Compound & Symmetry & Case & Functional & Remark & Result & lab value \\
\hline
HfZrO$_4$ & Pc & +2% biaxial strain in the (100) plane, other dimensions held & HSE06@PBE & - & calculated electronic band gap 5.7 eV & - \\
Sn$_7$Si$_9$ & R3m & -1.5% biaxial strain in the (0001) plane & SevenNet-l3i5 (machine-learned potential) & - & strain energy 3.845 meV/atom; half-trace of the in-plane stress tensor (compression negative) -1.565 GPa & - \\
TiVP$_2$S$_6$ & - & sheet, -0.8% biaxial strain in its plane & LDA & - & work function 4.5 eV & - \\
beta-Li$_3$VO$_4$ & - & at 3 GPa & GGA-PBEsol & doubtful & electron effective mass 7.31 m_0 & - \\
AlB$_6$N$_7$ & Fmm2 & at 4 GPa & GFN1-xTB (tight binding) & - & volume 9 Å^3/atom & - \\
ZrW$_2$TiSi$_4$ & Pm & -1.5% biaxial strain in the (001) plane & GGA-PBEsol & - & calculated electronic band gap 0.0 eV & - \\
CdI2-type MgI$_2$ & P$\bar{3}$m1 & - & r2SCAN+D3(BJ) & - & volume 34 Å^3/atom & volume = 34.18 Å³/atom (150 K, diffraction) \\
BaZr$_3$O$_6$ & P4/mmm & - & GGA-PBEsol & doubtful: the cells may be in different spin or electronic states, so their differences needn't come from the stated change & DOS near E$_F$ (about ±0.2 eV) 0.532 states/eV per atom & - \\
Sn$_3$Ge$_7$ & R3m & +0.75% biaxial strain in the (0001) plane & GGA-PBEsol & - & volume 27 Å^3/atom & - \\
δ-HfN & - & - & r²SCAN & - & volume 11 Å^3/atom & volume = 11.53 Å³/atom (diffraction) \\
Pt2AgCu3 & Pm & on the lattice of Ni2AgCu3 & GGA-PBE & - & DOS near E$_F$ (about ±0.2 eV) 0.321 states/eV per atom & - \\
Pb$_3$Ge$_5$ & P3m1 & - & PET-MAD-S 1.6 (machine-learned potential) & - & bulk modulus 43 GPa & - \\
InGaN$_2$ & Cm & -0.5% uniaxial strain along [010] & GGA-PBEsol & - & longest center-to-vertex distance in the N coordination polyhedron 2.175 Å; mean ε$_{trans}$ 0.135 % & - \\
SiGeO4 & F-43m & - & SevenNet-l3i5+D3(BJ) (machine-learned potential) & - & volume 19 Å^3/atom & - \\
Ti$_2$CdSi & I4/mmm & - & GGA-PBEsol & - & volume 16 Å^3/atom & - \\
K$_2$ClBr & R$\bar{3}$m & - & vdW-DF2 & - & volume 35 Å^3/atom & - \\
cubic perovskite SrFeO$_3$ & - & - & PBE+U & - & DOS near E$_F$ (about ±0.2 eV) 0.293 states/eV per atom; spin polarization around the Fermi energy 1.32 %; largest on-site spin moment 3.862 Bohr magnetons & ordered moment = 2.96 μB (for Fe, at 2 K, by neutron diffraction, on a single crystal) \\
SnGe$_2$Si$_5$ & P3m1 & -0.8% biaxial strain in the (0001) plane & r²SCAN & - & out-of-plane strain normal to (0001) 0.312 % & - \\
TiSi$_5$C$_6$ & P3m1 & - & GFN1-xTB (tight binding) & - & volume 11 Å^3/atom & - \\
Zn$_2$ZrTiO$_6$ & C2/m & +2% biaxial strain in the (001) plane & rigid-ion Morse (force field) & - & volume 13 Å^3/atom & - \\
Al$_2$PAs & P3m1 & +1.2% biaxial strain in the (0001) plane & GGA-PBE & - & calculated electronic band gap 1.7 eV & - \\
InAlN$_2$ & R$\bar{3}$m & -0.5% biaxial strain in the (0001) plane & CHGNet 0.3.0+D3(BJ) (machine-learned potential) & - & volume 10 Å^3/atom & - \\
Hf$_3$Nb$_2$Al$_3$ & P6$_3$/mcm & - & GGA-PBEsol & - & formation energy per atom -0.3 eV atom⁻¹ & - \\
WMoO6 & Cmm2 & started as Cmm2 (form 1) & GGA-PBE & - & volume 14 Å^3/atom & - \\